formula, symmetry, case, functional, volume [Å³ per atom], experiment
Fe2Pd3Pt2Ni, "Amm2, no. 38", uniaxially strained by -1.5% along [010], SOGGA, 13, -
MgAu2F8, "I422, no. 97", -, DFT (PBEsol), 13, MgAu2F8 (P21/c): volume = 14.02 Å³/atom (diffraction)
NaZnSeH, "R-3m, no. 166", -, DFT (PBEsol), 18, -
cuprous phosphide, "Pm-3m, no. 221", -, DFT-LDA, 20, Cu3P (P63cm): volume = 12.48 Å³/atom (diffraction)